DFT results

DFT (PBEsol) gives V3ZnC2 in P63/mmc an elastic tensor component C33 of 311.3 GPa, an elastic tensor component C44 of 131.7 GPa, a ν_H of 0.223, a longitudinal wave speed c_L in a polycrystal of 7.843 km/s, a polycrystalline shear wave velocity of 4.683 km/s and a θ_D^el of 700.4 K. PET-MAD-S 1.6+D3(BJ) (machine-learned potential) predicts that Cu2CaSiS3Se in Cm has a lowest zone-centre optic mode frequency (negative when imaginary) of 57.29 cm⁻¹. DFT (PBEsol) predicts that ZnInGaTe4 in I-4 has a mean atomic volume of 31.0 Å³/atom. DFT (r2SCAN) predicts that MgWN2 in P6_3mc (remark: without LO-TO splitting) has a highest phonon wavenumber at q = 0 (without LO–TO splitting) of 882 cm⁻¹. DFT (PBEsol) gives SrAgSn in P6_3/mmc a D_calc of 6.543 g cm⁻³, an average nearest-neighbour interatomic distance of 3.009 Å, a lattice constant a of 4.859 Å, a c-axis lattice parameter of 7.801 Å and an avg. NN distance at the Sr site (12 neighbors) of 3.417 Å. DFT (r2SCAN) gives PbGe2Te3 in Cm (-1% biaxial strain in the (001) plane) (remark: doubtful) an average electronic part of the relative permittivity of 22.92 and a static refractive index n(0) averaged over directions of 4.788. DFT (r2SCAN) predicts that Ag2TeS3 in Cc (remark: without LO-TO splitting) has a highest phonon wavenumber at q = 0 (without LO–TO splitting) of 364 cm⁻¹. PET-OMat-S (machine-learned potential) predicts that nine-layer rhombohedral BaRuO3 (+3.6% shear strain between [1-100] and [11-20]) (remark: without LO-TO splitting) has a highest phonon wavenumber at q = 0 (without LO–TO splitting) of 603 cm⁻¹. Experimentally, unstrained BaRuO3 (9-layer polytype, R-3m) has a highest zone-centre phonon of 625 cm⁻¹ (single crystal, 300 K, Raman scattering). DFT (r2SCAN) predicts that BaAgIn6 in P4/mmm (remark: doubtful) has a D(E) averaged from about 0.2 eV below to about 0.2 eV above E_F of 0.275 states/eV per atom. PET-OMat-S (machine-learned potential) predicts that ZnSiN2 in R3m has a VRH shear modulus G of 91.02 GPa, an aggregate Young's modulus Y (VRH) of 229.8 GPa, an elastic tensor component C11 of 303.8 GPa, an elastic tensor component C12 of 100.0 GPa, an elastic tensor component C13 of 76.91 GPa and an elastic tensor component C33 of 336.4 GPa. SCAN0 predicts that K2NaAuO in P4/mmm has a theoretical minimum direct band gap of 2.749 eV. DFT (r2SCAN) predicts that MoCu in P2_1/m has an electron-phonon resistivity at 300 K of 12.3 uOhm cm.